First-principles data

At the r²SCAN level, NiAs-type PdTe shows an elastic Debye temperature of 177.5 K. In experiments on it, the Debye temperature is 213 K (NiAs-type hexagonal, single crystal, calorimetric, low-temperature specific heat).
At the r2SCAN+rVV10 level, CaAg2Si2 (I4/mmm) (-1.2% biaxial strain in the (100) plane) shows a density of states within about 0.2 eV of the Fermi level of 0.261 states/eV per atom, an energy relative to the unstrained cell of 3.137 meV/atom and a mean in-plane stress, positive in tension of -2.303 GPa.
According to r²SCAN, LaNiO3 (R-3c) has a density of states within about 0.2 eV of the Fermi level of 0.297 states/eV per atom.
At the optB88-vdW level, ZnCd4S3Se2 (R3m) shows a mean electron mass of 0.10 m_e.
According to r2SCAN+SOC, hexagonal WC (P-6m2) (-1.2% uniaxial strain along [1-100]) has a density of states within about 0.2 eV of the Fermi level of 0.128 states/eV per atom, an energy relative to the unstrained cell of 3.145 meV/atom and a uniaxial stress, positive in tension of -7.928 GPa.
According to r²SCAN, La1 N1 Si2 Zn2 (P4/mmm, tetragonal) has a density of states within about 0.4 eV of the Fermi level of 0.400 states/eV per atom.
According to M05-2X, BaSi4O9 (P-6c2) has a calculated smallest direct gap of 9.468 eV.
According to HSE06+D3(BJ), C18H14O2S2 (P-1, triclinic) (at 1 GPa) has a calculated smallest direct gap of 1.584 eV and a hole mass (harmonic mean over directions) of 1.459 m_e.
According to r2SCAN+D3(BJ), C2 F3 N1 (P21/c, monoclinic) (at 1.5 GPa) has a density of 2.080 g/cm³, a mean distance to the nearest neighbour of 1.268 Å and a mean distance from the F site to its first shell of neighbours of 1.329 Å.
At the PBEsol level, Mn4PdFe (Amm2) (remark: doubtful) shows a density of states within about 0.2 eV of the Fermi level of 1.105 states/eV per atom, a spin polarisation near the Fermi level of 1.19 % and a largest spin moment on one atom of 1.647 μB.
At the BEEF-vdW level, Al2 Fe1 Mg2 S6 (C2/m, monoclinic) (remark: doubtful: the cell isn't fully relaxed) shows an energy of formation of -1.1 eV/atom.
According to HSE06, 9R Li has a volume of 20 Å³/atom. Measurements on Li (R-3m) find a volume of 21.06 Å³/atom (20 K, diffraction).